Computed values

r2SCAN+rVV10 gives Eu4BrCl6F (Pmn21, no. 31) a maximum magnetic moment on an individual atom of 6.82 μ_B, a saturation magnetization of 1.16 T and an energy of the lowest non-ferromagnetic order relative to the ferromagnetic state of 2 meV per magnetic atom. r2SCAN+D3 gives orthorhombic I (Cmce, no. 64) a mean atomic volume of 41.6 A^3/atom. Measurements on it find a volume of 41.15 Å³/atom (100 K, diffraction). PBE gives Cu3Au-type ScIr3 a computed band gap of 0.00 eV. r2SCAN+U predicts that NiCoO(PO4) (C2/c) has a mean atomic volume of 10.6 A^3/atom. r2SCAN gives pyrite-type PtBi2 (Pa-3, no. 205) a bulk modulus K of 92 GPa. r2SCAN gives Gd2CH2 (P-3m1, no. 164) a mass per unit volume of 7.49 g/cm³, a cohesive energy of 4.64 eV atom⁻¹ and a total density of states (TDOS) at E_F of 0.05 per eV per atom. PBE predicts that the chromium titanium oxide CrTi2O6 (P42/mnm, no. 136) has an enthalpy of formation of -2.60 eV atom⁻¹. r2SCAN gives FeRuO4 (I41md) a mean atomic volume of 10.3 A^3/atom.